Simulation summary

Q: What does r²SCAN give for TlHg3 (Pm-3m)?
A: The mean nearest-neighbor separation is 3.389 Å, the unit cell dimension a is 4.793 Å and the average nearest-neighbor distance at the 12-coordinate Tl site is 3.389 Å.
Experiment gives it a = 4.66 Å (L1_2).

Task: estimate the LDA result for Mg8S3Se3Te2 (P3m1).
Answer: density 3.186 g/cm^3, mean nearest-neighbor separation 2.502 Å, unit cell dimension a 4.172 Å, unit-cell parameter c 27.06 Å and average nearest-neighbor distance at the 4-coordinate Mg site 2.555 Å

Task: estimate the PBE result for HgTe (F-43m) (remark: doubtful).
Answer: polycrystalline longitudinal elastic wave velocity vl 2.629 km s⁻¹, speed of sound (shear waves, polycrystal) 1.296 km s⁻¹ and θD from the mean sound velocity 130.1 K
As measured, it has a longitudinal speed of sound of 2.76 km/s (298 K) and a Debye temperature of 141.5 K.

Task: estimate the r²SCAN result for MgZnO2 (R3m) (pressurized to 4 GPa).
Answer: electron effective mass m* 0.29 m_e

Task: estimate the EAM (force field) result for FePtCo (P3m1).
Answer: second-order elastic constant C44 43.97 GPa, ν_VRH 0.374, polycrystalline longitudinal elastic wave velocity vl 4.158 km s⁻¹, speed of sound (shear waves, polycrystal) 1.862 km s⁻¹ and θD from the mean sound velocity 271.0 K

Q: What does PBE give for Co (Fm-3m)?
A: The second-order elastic constant C12 is 171.1 GPa, the second-order elastic constant C44 is 143.2 GPa and the largest atomic spin magnetic moment is 1.680 Bohr magnetons.
As measured, Co (Fm-3m) has a C12 of 160 GPa (298 K) and a C44 of 92 GPa (298 K). As measured, Co (cubic close-packed (fcc), nanocrystalline, Fm-3m) has an ordered moment of 1.8 μB (film, 21.6 nm, for Co, 300 K, SQUID magnetometry).

Task: estimate the PBEsol result for LuCu5 (F-43m).
Answer: average DOS within approximately ±0.2 eV of the Fermi level 0.541 states/eV per atom

Task: estimate the PBE result for a nanosheet of SnSSe.
Answer: unit cell dimension a 3.784 Å, mean nearest-neighbor separation 2.657 Å and thickness excluding van der Waals radii 3.075 Å

Task: estimate the PBE result for GeSi3O8 (Cmmm) (+1.6% biaxial strain parallel to (001), zero out-of-plane strain).
Answer: directional harmonic mean hole mass ⟨1/mh*⟩⁻¹ 1.335 m_e

Q: What does LDA give for CdSnSe2 (P4mm) (in the CdSnS2 lattice)?
A: The average DOS within approximately ±0.2 eV of the Fermi level is 0.324 states/eV per atom and the ⟨vF⟩ is 4.276 10⁵ m/s.

Task: estimate the PBEsol result for Na2BiPO6 (R-3).
Answer: formation energy -1.5 eV/atom

Q: What does LAK give for GaAlN2 (P3m1) (-2.4% (0001) biaxial strain)?
A: The directional harmonic mean hole mass ⟨1/mh*⟩⁻¹ is 0.743 m_e.

Q: What does rev-vdW-DF2 give for Ge8SSe7 (Pm) (under uniaxial strain of +2.4% in the [010] direction)?
A: The largest Se–ligand distance in the first coordination shell is 2.634 Å and the strain averaged over the two transverse directions is -0.987 %.

Q: What does LDA give for MgNi2O4 (Fd-3m) (spin polarization neglected) (remark: doubtful)?
A: The average DOS within approximately ±0.4 eV of the Fermi level is 0.889 states/eV per atom.

Q: What does rigid-ion Morse (force field) give for Ba2SrTi3O9 (Cmmm) (-1% biaxial strain in the (001) plane)?
A: The energy difference ΔE with respect to the unstrained lattice is 1.801 meV atom⁻¹ and the mean in-plane stress σ∥ (positive = tensile) is -2.329 GPa.

Task: estimate the PBEsol result for Pb2ZrSnO6 (Amm2).
Answer: unit cell dimension a 4.127 Å, lattice parameter b 8.210 Å, unit-cell parameter c 8.303 Å, density 8.503 g/cm^3 and mean nearest-neighbor separation 2.137 Å

Task: estimate the SCAN result for GaAlAs2 (P3m1).
Answer: mean atomic volume 23 A^3/atom

Task: estimate the LDA result for BaSrSi4 (P2/m) (+0.75% (010) biaxial strain).
Answer: mean atomic volume 24 A^3/atom

Q: What does PBEsol give for CdZnS2 (P3m1) (under uniaxial strain of +1% in the [0001] direction)?
A: The directional harmonic mean hole mass ⟨1/mh*⟩⁻¹ is 0.431 m_e, the energy difference ΔE with respect to the unstrained lattice is 0.616 meV atom⁻¹ and the uniaxial stress (tension positive) is 0.989 GPa.

Task: estimate the r²SCAN result for HfWO5 (Pm) (uniaxial [001] strain of +2.4%, laterally clamped).
Answer: mean nearest-neighbor separation 1.893 Å, minimum distance from Hf to its nearest neighbors 1.964 Å and largest Hf–ligand distance in the first coordination shell 2.190 Å

Q: What does RPBE give for SrSn2Sb2 (P-3m1)?
A: The average DOS within approximately ±0.2 eV of the Fermi level is 0.529 states/eV per atom.

Task: estimate the r2SCAN+rVV10 result for Hf2N2S (P63/mmc).
Answer: directional harmonic mean hole mass ⟨1/mh*⟩⁻¹ 0.448 m_e

Q: What does TPSS give for CaBr2 (P-3m1) (remark: doubtful: it includes the strain energy of another functional's geometry)?
A: The relative energy E_rel (reference: Pnnm structure) is -15.99 meV atom⁻¹.

Task: estimate the PBE result for HfTa2NbN4 (P3m1) (ordered, space group P3m1, 10% unlike pairs).
Answer: mean atomic volume 11 A^3/atom

Q: What does MACE-MPA-0 (machine-learned potential) give for SrAl2ZrO6 (P4/mmm)?
A: The lowest optical-branch frequency at the BZ center (negative for an imaginary mode) is -210.9 cm⁻¹.

Q: What does r²SCAN give for TaOS (Cmmm)?
A: The average DOS within approximately ±0.2 eV of the Fermi level is 0.416 states/eV per atom.

Task: estimate the PBEsol result for Fe2CoNi5 (Pmmm).
Answer: calculated electronic band gap 0.0 eV

Q: What does PBE give for LiAuTe (Fddd) (-1.5% uniaxial strain along [010])?
A: The mean atomic volume is 27 A^3/atom.

Task: estimate the r²SCAN result for AlNO4 (P3121).
Answer: formation energy -1.1 eV/atom

Q: What does PBE+D3(BJ) give for Sn2PtS6 (P-3m1)?
A: The low-frequency dielectric constant is 16.

Q: What does PBEsol give for Hf2TaS3Se3 (P3m1) (-1.2% biaxial strain in the (0001) plane)?
A: The average DOS within approximately ±0.2 eV of the Fermi level is 0.284 states/eV per atom.

Task: estimate the HSE06@PBE result for Bi5SbSe4Te5 (Cm).
Answer: calculated electronic band gap 0.3 eV